DFT results

| formula | symmetry | functional | result | expt. |
|---|---|---|---|---|
| AgAuBr2 | Pccm | HSE06+D3 | calculated min. direct gap 3.01 eV; mass density 7.44 g/cc | - |
| ZnGaSiAs3 | Cm | r2SCAN+rVV10 | calculated min. direct gap 0.71 eV | - |
| sodium iodide | P63/mmc | hybrid DFT (HSE06) | calculated min. direct gap 4.73 eV | NaI (Fm-3m): band gap 5.9 eV (300 K, Tl-activated scintillator) |
| zinc-blende lithium fluoride | F-43m | hybrid DFT (HSE06) | calculated min. direct gap 10.17 eV | LiF (Fm-3m): band gap 13.7 eV (single crystal, direct) |
| InOI | Pmmn | rev-vdW-DF2 | calculated min. direct gap 1.12 eV | - |
| hafnon (hafnium silicate) | - | hybrid DFT (HSE06) | calculated min. direct gap 7.68 eV | - |
| LiHg3S3I | R3m | hybrid DFT (HSE06) | calculated min. direct gap 1.35 eV | - |
| AgNbMoO6 | P-1 | hybrid DFT (HSE06) | calculated min. direct gap 2.56 eV | - |
| α-triphosphorus pentanitride | C2/c | hybrid DFT (HSE06) | calculated min. direct gap 5.33 eV | - |
| MgHgPO4 | P1 | hybrid DFT (HSE06) | calculated min. direct gap 4.55 eV | - |
| CaMgOsH6 | F-43m | hybrid DFT (HSE06) | calculated min. direct gap 4.27 eV | - |
| cristobalite-like boron phosphate | - | hybrid DFT (HSE06) | calculated min. direct gap 9.77 eV | - |
| Ag5(PO4)Te | P4/nmm | hybrid DFT (HSE06) | calculated min. direct gap 1.73 eV; calculated band gap including spin-orbit coupling 1.47 eV; mass density 6.81 g/cc; decomposition energy (negative if stable) -23 meV/atom | - |
| CsTlTe | P63mc | DFT (PBE) | calculated min. direct gap 1.80 eV | - |
| CaAgP | P63/mmc | hybrid DFT (HSE06) | calculated min. direct gap 0.92 eV | - |
| KNaTa2O6 | R3m | hybrid DFT (HSE06) | calculated min. direct gap 3.75 eV | - |
| RbLiBe2F6 | P1 | r2SCAN+rVV10 | calculated min. direct gap 8.00 eV | - |
| Ca4YO4N | I4/mmm | hybrid DFT (HSE06) | calculated min. direct gap 2.01 eV | - |
| copper germanium sulfide | C2221 | hybrid DFT (HSE06) | calculated min. direct gap 1.44 eV; mass density 4.39 g/cc; decomposition energy (negative if stable) 5 meV/atom | Cu2GeS3 (Cc): band gap 1.59 eV (exciton photoluminescence); Cu2GeS3 (α, tetragonal): density 4.43 g/cm³ (calculated from X-ray cell) |
| Sr5(PO4)3F | P63/m | hybrid DFT (HSE06) | calculated min. direct gap 7.15 eV | - |
| Cd3Se2Br2 | Pmc21 | r2SCAN+rVV10 | calculated min. direct gap 1.66 eV | - |
| B2AsS | P-3m1 | hybrid DFT (HSE06) | calculated min. direct gap 1.75 eV | - |
| Rb2GeIBr3 | Cm | hybrid DFT (HSE06) | calculated min. direct gap 1.71 eV | - |
| HgSbO3 | P-31m | hybrid DFT (HSE06) | calculated min. direct gap 2.13 eV | - |